Compound; Space group; Case; experiment; Functional; Remark; Result
UGe3; Pm-3m; (111) surface, 4.8 Å film; -; DFT (r2SCAN); -; electronic density of states near the Fermi level (within about 0.2 eV) 1.717 states/eV per atom
NaLiV2S4; P-3m1; -; -; hybrid DFT (HSE06); -; computed electronic band gap 0.9 eV
(110)-oriented HfFePtAl surface; F-43m; film thickness 6.6 Å; -; mBEEF; -; E_vac − E_F 4.5 eV
(110)-oriented PtNiSb4 surface; P2/m; film thickness 9.5 Å; -; DFT (r2SCAN); -; surface energy γ 0.7 J/m^2
(010)-oriented In2GaP2Sb surface; Cm; film thickness 6.3 Å; -; hybrid DFT (HSE06); -; computed electronic band gap 0.9 eV
(110)-oriented ZrNiCuAl surface; F-43m; film thickness 4.3 Å; -; hybrid DFT (HSE06); -; CBM depth below vacuum 3.7 eV
In5Ga3Te4Se4; Cm; two-dimensional (2D) nanosheet, number of layers: 1; -; r2SCAN+D3(BJ)-ATM; doubtful; CBM depth below vacuum 4.2 eV
alpha-TeVO4; P21/c; In replacing vanadium, 1-in-8 replacement; -; DFT-PBEsol; doubtful; computed largest E_g near the Fermi energy 1.371 eV
(11-20)-oriented La2RhPtP2 surface; P-6m2; film thickness 8.3 Å; -; DFT (LDA); -; electronic density of states near the Fermi level (within about 0.2 eV) 0.617 states/eV per atom
CsCaSbCl6; P312; Pb replacing Sb, 16.7% Pb-doped; -; DFT-PBEsol; doubtful: the moment doesn't fit the electron count, so bands are partly filled on this k-mesh; "total spin moment m_s of the cell 0.520 μ_B; max. atomic spin moment m_s 0.036 μ_B"
YNpH4; P4/mmm; -; -; DFT-PBEsol; -; "spin polarization near E_F 66.26 %; Voigt–Reuss–Hill shear modulus 43.13 GPa; Hill Young's modulus E_H 111.0 GPa; max. atomic spin moment m_s 2.994 μ_B; NpH2–YH2 mixing energy (Fm-3m endmembers as reference) -0.385 meV atom⁻¹; Poisson's ratio (Hill) 0.287"
GST124; R3m; Ti replacing Sb (site 1 of 2), 1-in-8 replacement; -; r2SCAN+rVV10; -; "total spin moment m_s of the cell 1 μ_B; max. atomic spin moment m_s 1.012 μ_B"
Sr2YSbO6; R-3; -; -; hybrid DFT (HSE06); -; formation energy -2.8 eV per atom
HfTa5Mo4; P4/mmm; -; -; r2SCAN+SOC; doubtful: it includes the strain energy of another functional's geometry; formation energy -0.1 eV per atom
(010)-oriented gallium monoxide surface; Immm; film thickness 7.9 Å; -; SCAN+rVV10; doubtful: it includes the strain energy of another functional's geometry; surface energy γ 0.7 J/m^2
(100)-oriented Mo3Al8 surface; C2/m; film thickness 9.0 Å; -; DFT (r2SCAN); -; surface energy γ 2.4 J/m^2
Mg2CdZn2S5; I-4m2; -; -; DFT-PBEsol; -; cell volume per atom 22 Å³/atom
HfGeO4; I41/amd; -; HfGeO4 (I41/a): bulk modulus 242 GPa (high-pressure angle-dispersive powder X-ray diffraction); MACE-MPA-0 (machine-learned potential); -; bulk modulus B 199 GPa
VTeI; P21/m; sheet, 1 layer; -; PET-OMat-S+D3(BJ) (machine-learned potential); -; cleavage energy E_cl 0.4 J/m^2
CuHg2InS4; Pmn21; Si replacing In, 1-in-4 replacement; -; MACE-MPA-0+D3(BJ) (machine-learned potential); -; substitutional energy 0.3 eV
(010)-oriented Pt2GeBi surface; Pbcm; film thickness 10.9 Å; -; v2-sregTM; -; electronic density of states near the Fermi level (within about 0.2 eV) 0.495 states/eV per atom
Ru4Al3B2; P4/mmm; neutral Al vacancy defect (next to 2 Al, 4 B and 8 Ru), 36-atom supercell, elemental reference states; -; r2SCAN+SOC; doubtful: it includes the strain energy of another functional's geometry; ΔE_f 2.6 eV
Ga8Te3Se3S2; Cm; Sn replacing Ga (site 4 of 8), 1-in-16 replacement; -; r2SCAN+SOC; doubtful: it includes the strain energy of another functional's geometry; substitutional energy 1.5 eV
(100)-oriented VCr7 surface; I4/mmm; film thickness 4.0 Å; -; vdW-DF2; doubtful: it includes the strain energy of another functional's geometry; surface energy γ 2.7 J/m^2